rev-vdW-DF2 run on RuSe2 (ruthenium diselenide) [P-3m1] finished: volume = 19.4 Å³ per atom [observed: RuSe2 (Pa-3): volume = 17.42 Å³/atom (diffraction)]
DFT (PBEsol) run on Ba2Ag4In3Ga [P-4m2], -0.5% uniaxial strain along [110] finished: volume = 25.2 Å³ per atom
DFT (r2SCAN) run on Sc6BC [P2/m] finished: volume = 20.6 Å³ per atom
vdW-DF-cx run on BaFeRhO6 [P312], at 1.5 GPa (remark: doubtful) finished: volume = 13.6 Å³ per atom
hybrid DFT (HSE06) run on KRhSe2 [R-3m], +1% uniaxial strain along [0001] finished: volume = 22.9 Å³ per atom
DFT (r2SCAN) run on AlCu3Te4 [I-42m] finished: volume = 26.2 Å³ per atom
DFT (PBEsol) run on FeCaOTe [Cmcm] finished: volume = 19.4 Å³ per atom
DFT (r2SCAN) run on Ag6CaSb2 [P4/mmm] finished: volume = 21.6 Å³ per atom
DFT (r2SCAN) run on Ir6ZrHfB [F-43m] finished: volume = 14.6 Å³ per atom
GFN1-xTB (tight binding) run on Bi4InSe7 [P-3m1], under biaxial strain of -1% in the (0001) plane finished: volume = 25.2 Å³ per atom
DFT (r2SCAN) run on delafossite CuYO2 [R-3m], under biaxial strain of +2.4% in the (10-10) plane finished: volume = 15.8 Å³ per atom
PET-OMat-S+D3(BJ) (machine-learned potential) run on antiperovskite Sr3GeO [Pnma], -2.4% uniaxial deformation along [010] finished: volume = 25.1 Å³ per atom [observed: unstrained Sr3GeO (Pnma): volume = 25.73 Å³/atom (diffraction)]